DFT (PBEsol) predicts that silver indium ditelluride (P3m1, trigonal) (-0.8% isotropic strain within the (0001) plane) has a volume of 32.9 Å³ per atom. Experiment gives unstrained AgInTe2 (I-42d) a volume of 33.02 Å³/atom (diffraction).
PET-OMat-S (machine-learned potential) gives HfPd6Sn (P4/mmm, tetragonal) a volume of 16.3 Å³ per atom.